DFT results

crystal; space group; case; functional; remark; result; experimental value
ordered Ge0.5Si0.5O2; P-421m; neutral Si-site vacancy, periodic cell with 24 atoms; PBE; doubtful: the moment doesn't fit the electron count, so bands are partly filled on this k-mesh; "calculated maximum gap around the Fermi energy 2.793 eV; calculated E_gap (HOMO-LUMO) 0.000 eV"; -
ordered In0.75Ga0.25Se0.75S0.25; Pm; two-dimensional structure, 1-layer slab; r2SCAN+D3(BJ); doubtful; electron affinity χ 4.23 eV; -
WMo2; P-3m1; (0001) surface, 10.9 Å film; PBEsol; -; surface energy σ 3.38 J/m²; -
stishovite (silicon(IV) oxide); P42/mnm; -; LDA; -; calculated lowest direct band-gap energy E_dir 5.550 eV; optical gap 8.75 eV (single crystal, 290 K, optical absorption threshold)
orthorhombic palladium monogermanide; -; -; PBE+SOC; -; density of states N(E) averaged over approximately E_F ± 0.4 eV 0.293 states/eV per atom; -
CuAgBr2; P-4m2; -; AM05; -; bulk modulus B 38 GPa; -
(010) NiSi2P3 surface; Imm2; 11.1 Å thick film; r2SCAN; doubtful: it includes the strain energy of another functional's geometry; surface energy σ 1.01 J/m²; -
RuCoNi2Si8; P2/m; Zn on the Ni site (site 2 of 2), substituted fraction x = 1/4; LDA; doubtful: it includes the strain energy of another functional's geometry; substitutional energy 2.73 eV; -
ordered W0.5Mo0.5Te0.5S1.5; -; two-dimensional structure; HSE06; -; calculated energy band gap 1.93 eV; -
(10-10) hexagonal ferrous telluride surface; P63/mmc; 7.1 Å thick film; CHGNet 0.3.0 (machine-learned potential); -; surface energy σ 0.34 J/m²; -
Au2PbP2; Cmcm; -; r2SCAN; -; density of states N(E) averaged over approximately E_F ± 0.4 eV 0.328 states/eV per atom; -
Sc5InN6; P-3m1; neutral Sc vacancy (site 1 of 3), 36-atom cell; PBEsol; -; "average outward displacement of the defect's nearest neighbors 0.158 Å; largest atomic shift in the host crystal 0.170 Å"; -
gallium monophosphide (GaP); -; -; PET-OMAD-S+D3(BJ) (machine-learned potential); -; atomic volume 19.5 Å³/atom; volume 20.24 Å³/atom (diffraction)
Sc2In2AlN5; C2/m; -; MACE-MPA-0 (machine-learned potential); -; "G_H 107.9 GPa; VRH Young's modulus 270.7 GPa; Hill-averaged Poisson ratio 0.254; longitudinal wave velocity of the polycrystalline aggregate 7.396 km/s; isotropic aggregate V_S 4.245 km/s; elastic Debye temperature θ_D 621.0 K"; -
(100) WVO4 surface; Cmmm; 9.9 Å thick film; PBEsol; not the ground state; surface energy σ 1.28 J/m²; -
tungsten(IV) telluride (WTe2); Pmn21; two-dimensional structure, 2 monolayers; PBE; -; density of states N(E) averaged over approximately E_F ± 0.2 eV 0.175 states/eV per atom; -
VNb2CN2; P-6m2; Sb substituting for V, 1 in 4; MACE-MPA-0 (machine-learned potential); -; substitutional energy 4.82 eV; -
(010) ordered Hf0.5Zr0.5O2 surface; Pmmn; 7.1 Å thick film; PBEsol; -; valence band maximum below the vacuum level 5.85 eV; -
ordered Ge0.5Si2.5N4; I-4; neutral interstitial Li atom, periodic cell with 28 atoms; PBE; -; largest atomic shift in the host crystal 0.248 Å; -
Ti2NbAl5; Pmm2; neutral Nb antisite on the Al site (site 2 of 5), -3% biaxial strain in the (100) plane ({100} in the parent tetragonal cell), 32-atom supercell, referenced to the pure elements; MACE-MPA-0 (machine-learned potential); -; defect formation energy 0.89 eV; -
ordered Hf0.5Zr0.5VTe4; P2/m; -; PBE+D3(BJ); -; mean nearest-neighbour (NN) distance of vanadium for a coordination number of 6 2.709 Å; -
MoSTe; P-3m1; two-dimensional structure, 1-layer slab; HSE06; doubtful; electron affinity χ 3.15 eV; -
B4P3N; -; two-dimensional structure; LDA; doubtful: the cell and its end members may not have kept one structure; alloy formation energy referenced to the corresponding BN and BP sheets 261.3 meV atom⁻¹; -
La3Sn7; Cmmm; -; r2SCAN; -; ΔH_f -0.67 eV/atom; -